Computed values

formula & symmetry & system & method & remark & result & experiment \\
\hline
SrGaAl$_2$As (11-20) & No. 156 & 8.5 Å slab & GGA-PBEsol & - & conduction band minimum below the vacuum level 3.4 eV & - \\
Zn$_6$P$_3$I$_2$Br & No. 157 & - & PET-OMAD-S (machine-learned potential) & - & atomic volume 25 Å^3/atom & - \\
cubic calcium fluoride & - & selenium at the fluorine position, substitution level 1/16 & PBE0 & doubtful: the cells may differ in a second way, such as a distortion that only some of them made, so their differences needn't come from the stated change & calculated max. energy gap near E$_F$ 5.495 eV; calculated energy gap between occupied and unoccupied states 0.000 eV & undoped CaF2 (Fm-3m): band gap 11.8 eV \\
CaMgS$_2$ (10-10) & No. 166 & 6.7 Å slab & PBE+D3 & - & calculated E$_g$^dir 1.853 eV & - \\
HfNi2Si2 & I4/mmm & (100) surface, 3.7 Å film & MACE-MPA-0 (machine-learned potential) & - & surface energy σ 2.0 J m⁻² & - \\
ordered Cd$_{0.5}$Zn$_{0.5}$Sn$_{0.75}$Ge$_{0.25}$O$_3$ & No. 146 & - & MACE-MPA-0 (machine-learned potential) & - & B$_0$ 114 GPa & - \\
ordered Mg$_{0.5}$Zn$_{0.5}$Se & No. 156 & - & GGA-PBE & - & unit-cell parameter a 4.143 angstrom; c lattice constant 6.785 angstrom; crystallographic density D$_x$ 4.077 g/cc; mean NN distance 2.510 angstrom; minimum atomic pair distance r$_{min}$ 2.482 angstrom & - \\
indium arsenide & No. 156 & neutral indium monovacancy, 36 atoms per supercell & LDA & doubtful: the moment doesn't fit the electron count, so bands are partly filled on this k-mesh & total magnetic moment per cell 0.871 μB; largest on-site spin moment 0.095 μB & - \\
ScGaMgO$_4$ (11-20) & No. 160 & 5.0 Å slab & PET-OMAD-S (machine-learned potential) & - & surface energy σ 1.4 J m⁻² & - \\
ordered Sn$_{0.5}$Ge$_{0.5}$S$_{0.5}$Se$_{0.5}$ (11-20) & No. 160 & 4.0 Å slab & PET-MAD-S 1.6 (machine-learned potential) & - & surface energy σ 0.2 J m⁻² & - \\
tantalum carbide & No. 186 & neutral tantalum monovacancy (site 1 of 2), 32 atoms per supercell & GGA-PBEsol & - & average outward displacement of the defect's nearest neighbors 0.065 angstrom; largest displacement magnitude among host-lattice atoms 0.092 angstrom & - \\
ZrPtS$_2$Se$_2$ & No. 156 & neutral selenium monovacancy (next to 3 Pt), 24 atoms per supercell & rev-vdW-DF2 & - & density of states within about 0.4 eV of the Fermi energy 0.279 states/eV per atom & - \\
KHg$_2$ (110) & No. 74 & 8.6 Å slab & LDA & doubtful: it includes the strain energy of another functional's geometry & surface energy σ 0.4 J m⁻² & - \\
aluminum nitride (110) & No. 225 & 4.3 Å slab & SCAN & - & E$_{vac}$ − E$_F$ 4.5 eV & AlN (P63mc): work function 4.7 eV \\
Ta$_2$WMo$_2$ (010) & No. 69 & 9.1 Å slab & GGA-PBEsol & - & density of states within about 0.2 eV of the Fermi energy 0.794 states/eV per atom & - \\
W$_4$Re (100) & No. 12 & 12.9 Å slab & PET-MAD-S 1.6 (machine-learned potential) & - & surface energy σ 3.8 J m⁻² & - \\
beta-Ge3N4 & P63/m & (0001) surface, 7.8 Å film & HSE06@PBE & - & calculated energy gap 1.8 eV & - \\
ordered Ga$_{0.5}$Al$_{0.5}$BN$_2$ & No. 38 & - & LDA & - & calculated max. energy gap near E$_F$ 3.091 eV; calculated energy gap between occupied and unoccupied states 3.091 eV & - \\
Ru$_2$CuAl$_6$ & No. 12 & - & WC & doubtful: it includes the strain energy of another functional's geometry & formation energy -0.5 eV atom⁻¹ & - \\
TiBrCl (100) & No. 129 & 6.9 Å slab & HSE06 & - & total magnetic moment per atom 0.7 μ_B/atom & - \\
Sr$_2$PdO$_3$ (100) & No. 71 & 3.6 Å slab & HSE06@PBE & - & calculated energy gap 1.8 eV & - \\
SnGeSi4 & Imm2 & (010) surface, 6.0 Å film, hydrogen-capped & WC & - & ionisation energy 4.2 eV & - \\
Ga5AsSb4 & I-4m2 & (100) surface, 4.3 Å film & revPBE & doubtful: it includes the strain energy of another functional's geometry & surface energy σ 0.3 J m⁻² & - \\
rhodium germanide (11-20) & No. 186 & 3.7 Å slab & GGA-PBE & - & E$_{vac}$ − E$_F$ 4.8 eV & - \\
CdBe4S3Se2 & R3m & (11-20) surface, 3.6 Å film & HSE06 & - & conduction band minimum below the vacuum level 2.8 eV & - \\
β-tellurium trioxide (11-20) & - & 12.6 Å slab & MACE-MPA-0 (machine-learned potential) & - & surface energy σ 0.9 J m⁻² & - \\
PtNiGe$_2$ & No. 31 & - & GGA-PBEsol & - & density of states within about 0.4 eV of the Fermi energy 0.310 states/eV per atom & - \\
Co3IrSi4 & R3 & Sb substituting for Si (next to 6 Co, 1 Ir and 6 Si), 1 in 16 & MACE-MPA-0 (machine-learned potential) & - & ΔE$_{sub}$ 2.3 eV & - \\
ditantalum silicide & No. 140 & neutral silicon on the tantalum site, 24-atom cell, Si-rich growth conditions & GGA-PBE & - & energy of formation 1.2 eV & - \\
Sn$_3$SbAs$_2$ & No. 71 & - & LDA & - & atomic volume 24 Å^3/atom & - \\
alpha-gallium oxide (0001) & - & 6.7 Å slab & PBE+D3 & - & ionisation energy 7.3 eV & - \\
WMo$_2$ & No. 69 & - & r²SCAN & - & atomic volume 16 Å^3/atom & - \\